First-principles data

| Formula | Symmetry | Case | Method | Remark | Result | experiment |
|---|---|---|---|---|---|---|
| monoclinic NbMoS4 | Cm | 2D slab, thickness of 3 layers | DFT (PBEsol) | - | work function Φ 6.1 eV | - |
| monoclinic AlVSe4 | P2/m | 2D slab, thickness of 2 layers | PBE+D3(BJ) | - | work function Φ 5.6 eV | - |
| (010) monoclinic B3N2P surface | Cm | 5.3 Å thin film | PBE+D3(BJ) | - | CBM depth below vacuum 5.3 eV | - |
| Ta3NbSi4C8 | P3m1 | - | r2SCAN meta-GGA | - | enthalpy of formation -0.1 eV atom⁻¹ | - |
| rhombohedral ordered Hf0.8Ti0.2C | R-3m | - | SevenNet-l3i5 (machine-learned potential) | - | Hill shear modulus 174.6 GPa; Hill-averaged Young's modulus 422.4 GPa; elastic stiffness constant C11 475.3 GPa; elastic stiffness constant C12 126.3 GPa; elastic stiffness constant C13 135.2 GPa; elastic stiffness constant C33 437.4 GPa | - |
| Ti5Te4 | I4/m | neutral Ti vacancy (12-fold site), 27-atom cell, Te-rich | PET-OMAD-S (machine-learned potential) | - | formation energy E_f 0.6 eV | - |
| GaNbO4 | Cmmm | (010) surface, 6.7 Å film | HSE06@PBE | - | CBM depth below vacuum 3.6 eV | - |
| RuCo4Si10 | C2/m | Fe substituting for Co (site 1 of 2), 1 in 8 | DFT (PBE) | - | near-Fermi-level density of states (DOS, window half-width ≈ 0.4 eV) 0.426 states/eV per atom | - |
| pyrargyrite Ag3SbS3 | - | As_Sb, substitution level 1/6 | r²SCAN+D3(BJ)-ATM | doubtful: it includes the strain energy of another functional's geometry | substitutional energy 0.3 eV | - |
| (0001) hexagonal Pt3In2 surface | P63/mmc | 13.7 Å thin film | DFT (PBEsol) | - | work function Φ 4.9 eV | - |
| In3PAs2 | P3m1 | (11-20) surface, 4.3 Å film | AM05 | - | ionization energy 5.1 eV | - |
| (11-20) rhombohedral YInP2 surface | R-3m | 8.0 Å thin film | DFT (PBE) | - | surface energy 0.8 J/m2 | - |
| cubic Ca6AsNSb2 | Fm-3m | - | DFT (PBEsol) | - | isotropic aggregate V_S 3.045 km s⁻¹; Debye temperature from elastic wave velocities 336.4 K | - |
| ordered SnSe0.5S1.5 | - | neutral S_Se in a sheet, supercell of 36 atoms | DFT (PBE) | - | ionization energy 6.5 eV | - |
| (11-20) trigonal ordered In0.5Al0.5N surface | P3m1 | 10.0 Å thin film | PBE+D3 | - | ionization energy 5.3 eV | - |
| trigonal Ge3C | P3m1 | - | PBE+D3 | - | near-Fermi-level density of states (DOS, window half-width ≈ 0.2 eV) 0.146 states/eV per atom | - |
| Ti4InAlC2 | P-6m2 | neutral Al vacancy, under -1.5% of biaxial strain in the (0001) plane, 32-atom cell, from the pure elements | DFT (PBEsol) | - | formation energy E_f 3.1 eV | - |
| (11-20) rhombohedral Ce2NAs surface | R-3m | 7.5 Å thin film | r2SCAN meta-GGA | doubtful | near-Fermi-level density of states (DOS, window half-width ≈ 0.2 eV) 2.864 states/eV per atom | - |
| trigonal In2GaSb3 | P3m1 | Hf_In (site 2 of 2), substitution level 1/8 | DFT-LDA | - | near-Fermi-level density of states (DOS, window half-width ≈ 0.4 eV) 0.269 states/eV per atom | - |
| Zn2SnSiN4 | Pc | - | MACE-MPA-0 (machine-learned potential) | - | cell volume per atom 12 A^3/atom | - |
| (110) L10 NiCu surface | - | 10.6 Å thin film | DFT (PBE) | - | surface energy 1.9 J/m2 | - |
| (100) orthorhombic InAl2P3 surface | Cmc21 | 17.9 Å thin film | r2SCAN meta-GGA | doubtful: it includes the strain energy of another functional's geometry | surface energy 0.9 J/m2 | - |
| (10-10) hexagonal Re2C surface | P63/mmc | 7.4 Å thin film | DFT (PBE) | - | near-Fermi-level density of states (DOS, window half-width ≈ 0.2 eV) 0.597 states/eV per atom | - |
| (010) monoclinic AgGaSSe surface | Cc | 12.3 Å thin film | DFT (PBEsol) | - | CBM depth below vacuum 4.4 eV | - |
| orthorhombic PbO | Pmn21 | 2D slab, 1L | DFT-LDA | doubtful: it includes the strain energy of another functional's geometry | enthalpy of formation -1.2 eV atom⁻¹ | - |
| (100) monoclinic CdSnO3 surface | C2/m | 5.8 Å thin film | DFT (PBE) | - | CBM depth below vacuum 6.0 eV | - |
| (010) rhombohedral AgAl3 surface | R-3m | 7.2 Å thin film | vdW-DF-C09 | doubtful: it includes the strain energy of another functional's geometry | surface energy 1.3 J/m2 | - |
| (100) beta-GaAlO3 surface | C2/m | 17.7 Å thin film | DFT (PBE) | - | ionization energy 6.8 eV | - |
| ScAu2 | I4/mmm | - | DFT (PBE) | - | enthalpy of formation -0.8 eV atom⁻¹ | formation enthalpy = -250.2 kJ/mol (high-temperature direct synthesis calorimetry) |
| (001) tetragonal ordered K0.8Na0.2Cl surface | I4/m | 6.1 Å thin film | HSE06@PBE | - | ionization energy 7.3 eV | - |
| (010) monoclinic ordered Si0.5Ge0.5 surface | Cm | hydrogen-terminated film, 5.9 Å thick | PBE0@PBE | - | theoretical band gap E_g 2.8 eV | Si0.5Ge0.5 (alloy, amorphous): optical gap = 1.45 eV (film, hydrogenated a-Si,Ge:H, about 50 at.% Ge, glow discharge, Tauc plot) |
| TiSi | Cmmm | (100) surface, 7.2 Å film | r2SCAN meta-GGA | - | theoretical band gap E_g 0.0 eV | bulk TiSi (Pnma): band gap = 0 eV (metallic, no gap) |